compound	symmetry	system	functional	remark	result	observed
KLiNb₂Se₆	R3	-	PBEsol	-	cell volume per atom 28.4 A^3/atom	-
Sn2Ge5Te7	R-3m	-	PBEsol	doubtful: the gap is so narrow that the bands may be crossed or inverted	theoretical VBM–CBM gap 0.05 eV	-
Mo₂VSi₂	P4/mbm	ε_biax = +2.4% in the (001) plane	r²SCAN	-	cell volume per atom 14.2 A^3/atom	-
TiPtS3Te	P3m1	-	BEEF-vdW	-	heat of formation -0.76 eV atom⁻¹	-
Hg₃Zn₄Te₇	R3m	ordered, space group R3m, 14% unlike pairs	HSE06	-	theoretical direct band gap 0.631 eV	-
Pb3Zn3Se5Te	P3m1	-	PBEsol	-	cell volume per atom 30.1 A^3/atom	-
YSc₂InC	P4/mmm	-	r²SCAN	-	compression modulus 96 GPa	-
MnFePtNi	Pmmm	-0.75% biaxial strain in the (001) plane	PBEsol	-	magnetic moment 0.00 μB/atom	-
Hg₂PbSiP₄	I4̄	-	r²SCAN	-	theoretical VBM–CBM gap 0.17 eV	-
Sr₅Ga₅Sn	P6̄m2	-	r²SCAN	-	heat of formation -0.57 eV atom⁻¹	-
Hf₃Zr₂N₄	C2/m	under an applied pressure of 5 GPa	PET-OMAD-S (machine-learned potential)	-	cell volume per atom 12.5 A^3/atom	-
Rb₂InGaAs₂O	Cm	-	GLLB-SC	doubtful	hole effective mass (harmonic mean over directions) 0.436 m_0	-
In₂PbFeCl₆	R3̄	-	PBEsol	-	theoretical VBM–CBM gap 0.00 eV	-
normal spinel Mg₂SnO₄	-	-	LDA	-	cell volume per atom 10.9 A^3/atom	-
W₃GaC₂	P6₃/mmc	ε_biax = -1.6% in the (0001) plane	r²SCAN	-	cell volume per atom 12.2 A^3/atom	-
CaTiF₆	Fm3̄m	ε_biax = +1% in the (001) plane	HSE06	doubtful	electron effective mass m* 4.89 m_0	-
TlPbBr₃	Pnma	-	PET-OMAD-S (machine-learned potential)	-	heat of formation -0.98 eV atom⁻¹	-
NaMg₂AlSeS₃	Cm	ε_biax = +2% in the (010) plane	r²SCAN	doubtful	hole effective mass (harmonic mean over directions) 1.906 m_0	-
CoPt₃GeSi₃	Pm	-	LDA	-	electronic density of states near the Fermi level (within about 0.2 eV) 0.296 states/eV per atom	-
Hg₃Be₂S₅	R3m	uniaxial strain ε = -1% along [0001]	PET-OMat-S (machine-learned potential)	-	cell volume per atom 21.4 A^3/atom	-
octafluoronaphthalene (C₁₀F₈)	-	under an applied pressure of 0.5 GPa	HSE06+D3(BJ)	-	cell volume per atom 12.1 A^3/atom	C10F8 (P21/c) at ambient pressure: volume 11.76 Å³/atom (100 K, diffraction)
C₂H₆S₂	P2₁2₁2₁	under +3% shear between [100] and [010]	PBEsol+D3	-	electron effective mass m* 1.41 m_0	-
V₂W₂Mo₃	C2/m	ε_biax = -2.25% in the (001) plane	PET-OMAD-S (machine-learned potential)	-	energy relative to the unstrained structure 19.08 meV/atom; average in-plane normal stress (+ tensile, − compressive) -9.403 GPa	-
Cd₅HgS₅Se	Cm	-	Stillinger-Weber (force field)	-	lowest optical phonon frequency at Γ (imaginary shown as negative) 67.73 cm^-1	-
Sc3YGaN5	Imm2	-	PET-MAD-S 1.6 (machine-learned potential)	-	cell volume per atom 11.7 A^3/atom	-
Pb2SnTiO6	Fm-3m	+0.75% biaxial strain in the (001) plane	HSE06	-	theoretical VBM–CBM gap 3.62 eV	-
Ge₃TeSeS₄	-	freestanding sheet	r²SCAN	doubtful	ionisation energy 5.91 eV	-
Ga₄AlBN₆	P3m1	-	PBEsol	-	hole effective mass (harmonic mean over directions) 0.578 m_0	-
LiBa₂RuO₆	Fm3̄m	-	PBEsol	-	Debye temperature derived from elastic moduli 401.2 K	-
HfTiNbSn	P4mm	+1.6% (001) biaxial strain, out-of-plane dimension fixed	r2SCAN+SOC	-	electronic density of states near the Fermi level (within about 0.2 eV) 0.662 states/eV per atom; avg. Fermi velocity vF 3.756 10⁵ m/s; energy relative to the unstrained structure 8.571 meV/atom; average in-plane normal stress (+ tensile, − compressive) 4.252 GPa	-
YPd₂Al	P6₃/mmc	-	PBEsol	-	electronic density of states near the Fermi level (within about 0.2 eV) 0.560 states/eV per atom; shear modulus (VRH average) 41.74 GPa; VRH Young's modulus 111.8 GPa; C11 183.3 GPa; C12 102.7 GPa; C13 80.02 GPa	-
Ba2UCrO6	Fm-3m	-	PBEsol	-	cell volume per atom 14.0 A^3/atom	-